Simulation summary

We ran LDA on TiSe2 in P63mc ((0001) biaxial strain, ε = -0.8%) and found that its average volume per atom is 20.0 Å³ per atom. As measured, unstrained TiSe2 (P-3m1) has a volume of 21.60 Å³/atom (diffraction).